DFT results

At the DFT-PBEsol level, NbMo in Cmm2, no. 35 shows a heat of formation of -0.07 eV per atom. According to SevenNet-l3i5 (machine-learned potential), Ru2IrNiSi8 in R3m, no. 160 has a C11 of 165.0 GPa, a C12 of 143.2 GPa, a C13 of 163.1 GPa, a C33 of 256.8 GPa and a C44 of 37.35 GPa. According to DFT-PBE, KBiZr2O6 in C2/m, no. 12 has a heat of formation of -2.50 eV per atom. According to DFT (LDA), Mo2Rh3 in P-3m1, no. 164 (at 20 GPa) has a density of states N(E) averaged over approximately E_F ± 0.2 eV of 1.219 states/eV per atom. As measured, unstrained MgH2 (P42/mnm) has a refractive index of 1.95 (at 589 nm, middle principal value). According to DFT-PBE, gamma-MgH2 (-1% equibiaxial strain in (001)) has a lowest zone-centre optic mode frequency (negative when imaginary) of 181.8 cm⁻¹, an average high-frequency dielectric constant of 4.031 and a directionally averaged long-wavelength refractive index of 2.008. At the DFT-PBE level, Pt6Ge2Si in P-62m, no. 189 (+2% [1-100] uniaxial strain, lateral dimensions fixed) shows a density of states N(E) averaged over approximately E_F ± 0.2 eV of 0.227 states/eV per atom, an E(ε) − E(0) of 4.471 meV per atom and a σ (uniaxial, tension positive) of 4.439 GPa. Measurements on FeAl (Pm-3m) at ambient pressure find an ordered moment of 0 μB (for Fe). At the DFT-PBEsol level, B2 FeAl (at 2.5 GPa) shows a density of states N(E) averaged over approximately E_F ± 0.2 eV of 1.060 states/eV per atom, a mean Fermi velocity ⟨v_F⟩ of 3.299 10⁵ m/s, a near-E_F spin polarization of -70.99 %, a maximum atom-resolved spin moment of 0.681 μ_B, a free-carrier plasma energy averaged over all directions of 5.982 eV and an orientation-averaged ρλ product of 5.887 10⁻¹⁶ Ω m². According to DFT-PBEsol, FePd3Co3Al in P-4m2, no. 115 has a net magnetization of 1.02 μB/atom. According to GFN1-xTB (tight binding), ordered InP0.8As0.2 in R3m, no. 160 has a bulk modulus of 65 GPa. Experimentally, TiC (Fm-3m) has a C44 of 178 GPa (single crystal, 298 K), a Poisson's ratio of 0.185, a longitudinal speed of sound of 10.12 km/s (ceramic, ultrasonic pulse-echo), a transverse speed of sound of 6.1 km/s (ceramic, 96% dense, pulse-echo ultrasonic) and a Debye temperature of 845 K (calorimetric, per gram-atom basis, average or preferred value, low-temperature heat capacity). According to revPBE, rocksalt TiC in Fm-3m, no. 225 has a C44 of 169.9 GPa, a Poisson's ratio (Hill) of 0.206, a longitudinal wave speed c_L in a polycrystal of 9.947 km s⁻¹, a polycrystalline shear wave velocity of 6.055 km s⁻¹ and an elastic-constant Debye temperature T_D of 914.5 K. At the DFT-PBE level, MgBi2SnO6 in Cm (at 2.5 GPa) shows a length of lattice vector a of 5.945 angstrom, a cell length b of 5.768 angstrom, a lattice constant c of 8.169 angstrom, a crystal density of 7.793 g/cm^3, an average nearest-neighbor distance of 2.039 angstrom and a smallest first-neighbour distance of bismuth of 2.148 angstrom. At the DFT-PBE level, TiW in Cmmm (+0.8% biaxial strain in the (010) plane) (remark: without LO-TO splitting) shows a highest phonon wavenumber at q = 0 (without LO–TO splitting) of 225 cm⁻¹. According to MACE-MPA-0+D3(BJ) (machine-learned potential), InScO3 in R3c, no. 161 has a bulk modulus of 170 GPa. According to DFT-PBEsol, BaAl2B2O7 in R32, no. 155 (-3% equibiaxial strain in (0001)) has a CBM effective mass of 0.55 mₑ. According to PET-MAD-S 1.6 (machine-learned potential), Al3As2Sb in P3m1, no. 156 (uniaxial [0001] strain of +0.75%) has an E(ε) − E(0) of 0.484 meV per atom and a σ (uniaxial, tension positive) of 0.838 GPa. At the DFT-PBEsol level, Rb2Cu2Cl3Br3 in Cm (on the lattice of Cs2Cu2Cl3Br3) shows a maximum atom-resolved spin moment of 0.418 μ_B. According to DFT-PBE, rhombohedral CsGeBr3 in R3m (+1% biaxial strain in the (0001) plane) has a (0001) out-of-plane strain of -1.131 %. At the SevenNet-0 (machine-learned potential) level, CdMnTi2O6 in R3 (+2.4% shear strain between [11-20] and [0001]) shows an E(ε) − E(0) of 0.703 meV per atom and a shear component of the stress tensor of 0.808 GPa. According to PBE+D3(BJ), HfTi4Se10 in P-3m1 (+1.5% uniaxial strain along [1-100]) has a density of states N(E) averaged over approximately E_F ± 0.4 eV of 0.296 states/eV per atom, an E(ε) − E(0) of 1.498 meV per atom and a σ (uniaxial, tension positive) of 1.584 GPa. At the GW (G0W0 from PBE) level, tetragonal PbTiO3 in P4mm (+2% biaxial strain in the (110) plane) shows a theoretical minimum direct band gap of 4.027 eV. According to PET-MAD-S 1.6 (machine-learned potential), Y3ScAl2N6 in Pmmm, no. 47 (remark: without LO-TO splitting) has a highest phonon wavenumber at q = 0 (without LO–TO splitting) of 697 cm⁻¹. At the DFT-PBEsol level, Al2PAs in R3m (+2.4% biaxial strain in the (0001) plane) shows a static dielectric constant of 11.4. In the lab, RbGeBr3 (Pna21) shows a volume of 34.80 Å³/atom (diffraction). According to PET-OMat-S (machine-learned potential), cubic RbGeBr3 in Pm-3m, no. 221 has a V/N of 34.7 Å3/atom. According to DFT-PBE, a sheet of TaS2 (strained +1.6% along both in-plane axes) has a density of states N(E) averaged over approximately E_F ± 0.2 eV of 0.557 states/eV per atom, an E(ε) − E(0) of 6.018 meV per atom and an avg. in-plane σ_2D (tension > 0) of 1.729 N/m.